compound & symmetry & system & method & theoretical minimum vertical band gap [eV] & measured \\
\hline
BP & P$\bar{6}$m2, No. 187 & -1% equibiaxial strain in (0001) & HSE06@PBE & 1.197 & BP (F-43m): smallest direct gap 4.25 eV (film, photo- and electroreflectance) \\
Cs$_2$NaInCl$_6$ & Fm$\bar{3}$m, No. 225 & +1.6% biaxial strain parallel to (001), zero out-of-plane strain & GLLB-SC & 5.901 & unstrained Cs2NaInCl6 (Fm-3m): optical gap 4.9 eV (powder, UV-vis absorption) \\